- Co2GaAl2 [P3m1]: r2SCAN mean density of states in a window of roughly ±0.2 eV centred on E$_F$ 0.768 states/eV per atom
- BaPtP [P213], -1.5% uniaxial strain along [111]: PBEsol atomic volume 23 Å³ per atom
- trigonal Cs$_2$AgGaCl$_6$ [P$\bar{3}$m1, No. 164], under uniaxial strain of +1.6% in the [0001] direction: PBE atomic volume 32 Å³ per atom
- tetragonal HfZrGe$_2$O$_8$ [P422, No. 89]: PBEsol atomic volume 10 Å³ per atom
- monoclinic ordered Sc$_{0.75}$In$_{0.25}$N [C2/m, No. 12], under uniaxial strain of -0.75% in the [001] direction: PET-OMat-S (machine-learned potential) E$_{strain}$ 0.690 meV atom⁻¹, applied uniaxial stress (σ > 0 for tension) -2.439 GPa
- orthorhombic In$_4$PAs$_2$Sb [Pmm2, No. 25]: PET-OMat-S (machine-learned potential) atomic volume 30 Å³ per atom
- hexagonal Ta$_6$BSi$_2$ [P$\bar{6}$2m, No. 189]: SevenNet-l3i5 (machine-learned potential) lowest zone-centre optic mode frequency (negative when imaginary) 86.31 1/cm
- hexagonal HfCrN$_2$ [P$\bar{6}$m2, No. 187]: r2SCAN+rVV10 average v$_F$ 1.617 10⁵ m/s
- rhombohedral ordered InP$_{0.5}$As$_{0.5}$ [R3m, No. 160]: PBE bulk modulus B$_0$ 53 GPa
- tetragonal platinum dialuminide [I4/mmm, No. 139], biaxially strained by -2% in the (001) plane: LDA theoretical E$_{gap}$ 0.0 eV; vs experimental value: unstrained PtAl2 (Fm-3m): band gap 0 eV (a metal, no gap)
- tetragonal Hf$_5$C$_2$N$_3$ [I4/mmm, No. 139], under uniaxial strain of -1.2% in the [001] direction: PBEsol cell parameter a 3.213 angstrom, lattice parameter c 22.45 angstrom, D$_{calc}$ 13.73 g/cc, nearest-neighbor distance averaged over all atoms 2.225 angstrom, shortest C–neighbor distance in the first coordination shell 2.204 angstrom, longest center-to-vertex distance in the C coordination polyhedron 2.272 angstrom
- tetragonal indium phosphide [P4/nmm, No. 129]: PBE+D3(BJ) atomic volume 21 Å³ per atom; vs experimental value: InP (F-43m): volume 25.27 Å³/atom (diffraction)
- W3MoSe8 [P-6m2], at 4 GPa: PBE+D3(BJ) atomic volume 19 Å³ per atom
- monoclinic HfNbV$_2$O$_8$ [C2/m, No. 12], ferromagnetic configuration: MS2 net spin moment 0.2 Bohr magnetons per atom
- monoclinic ordered W$_{0.25}$Mo$_{0.75}$ [P2/m, No. 10], under uniaxial strain of +4.5% in the [100] direction: rVV10 atomic volume 17 Å³ per atom
- rhombohedral ThB$_2$C [R$\bar{3}$m, No. 166]: MACE-MPA-0 (machine-learned potential) bulk modulus B$_0$ 194 GPa